[PET-OMAD-S (machine-learned potential)] Al3Cu12Ti (space group Fmm2), +1% uniaxial strain along [100]: volume per atom = 12.1 Å3/atom
[SevenNet-0 (machine-learned potential)] Cu3In4 (space group C2/m): volume per atom = 20.4 Å3/atom
[r2SCAN] Co2Ni9Rh (space group P4/mmm): volume per atom = 10.9 Å3/atom
[PBEsol] CrPt12Zn3 (space group P4/mmm), -0.5% biaxial strain in the (001) plane: volume per atom = 14.4 Å3/atom
[PET-OMat-S (machine-learned potential)] FeSi2Ti2 (space group P4/mbm): volume per atom = 14.0 Å3/atom
[MACE-MPA-0 (machine-learned potential)] AgPt2Rh4Ru (space group R-3m): volume per atom = 15.5 Å3/atom
[PBEsol] BiNb4Sb3Sn4 (space group I4mm): volume per atom = 21.6 Å3/atom
[r2SCAN] Y4AlSb5 (space group I4/m): volume per atom = 29.0 Å3/atom
[MACE-MPA-0 (machine-learned potential)] BiO2 (space group I41/amd): volume per atom = 18.0 Å3/atom [observed: BiO2 (P21/m): volume 23.80 Å³/atom (298 K, diffraction)]
[PBEsol] Al2LaY (space group Amm2): volume per atom = 25.4 Å3/atom
[r2SCAN] TaTi2C (space group Cmmm): volume per atom = 14.4 Å3/atom
[LDA] Al2O6Te (space group P-31m): volume per atom = 9.1 Å3/atom
[r2SCAN] LaN2OTa (space group Fmmm), -3% uniaxial strain along [100]: volume per atom = 12.9 Å3/atom
[PBEsol] CoNi4Pd3 (space group Cmmm): volume per atom = 12.1 Å3/atom
[rev-vdW-DF2] HfSSe (space group P63mc), -0.75% uniaxial strain along [1-100]: volume per atom = 23.6 Å3/atom
[PBEsol] Nb3V (space group Cmcm), -3% uniaxial strain along [001]: volume per atom = 16.3 Å3/atom
[TM] FeMn (space group R-3m) (remark: doubtful): volume per atom = 10.5 Å3/atom
[r2SCAN] AgGa2Zn (space group Cmcm): volume per atom = 17.7 Å3/atom
[PBEsol] Ac2La4O8IBr (space group I4/mmm): volume per atom = 20.5 Å3/atom
[r2SCAN+D3(BJ)] C4Cl6Ge2O4Ru (space group P21/c), at 3 GPa: volume per atom = 18.4 Å3/atom [observed: C4Cl6Ge2O4Ru (P21/c) at ambient pressure: volume 22.58 Å³/atom (diffraction)]
[PBEsol] AgAu2Sb (space group P4/mmm): volume per atom = 21.0 Å3/atom
[MACE-MPA-0 (machine-learned potential)] MgHf2Pt4Zn (space group R-3m), -1.2% uniaxial strain along [0001]: volume per atom = 16.8 Å3/atom
[r2SCAN] CoMn2O6Ti (space group R3): volume per atom = 10.1 Å3/atom
[r2SCAN] AlLa4O12Y3 (space group P-1), -2.4% biaxial strain in the (100) plane: volume per atom = 13.9 Å3/atom
[PBEsol] Cr3N4Nb4W (space group Amm2), -0.5% uniaxial strain along [100]: volume per atom = 11.2 Å3/atom
[PBEsol] CuS2Sr (space group Cmcm): volume per atom = 22.3 Å3/atom
[SevenNet-0 (machine-learned potential)] NbSn2 (space group Fddd): volume per atom = 22.8 Å3/atom [observed: volume 22.12 Å³/atom (diffraction)]
[PBEsol] BiO2Y2 (space group I4/mmm), +3.6% uniaxial strain along [100]: volume per atom = 19.9 Å3/atom
[LDA] AgSn (space group Cmcm): volume per atom = 20.9 Å3/atom
[PBEsol] Sr2Zn3Ga4Si (space group P-4m2): volume per atom = 19.6 Å3/atom
[PBEsol] CdP2Pb (space group P-4m2): volume per atom = 26.5 Å3/atom
[r2SCAN] AlCo3Ru3 (space group R3m), -1.2% uniaxial strain along [0001] (remark: not the ground state; doubtful): volume per atom = 12.8 Å3/atom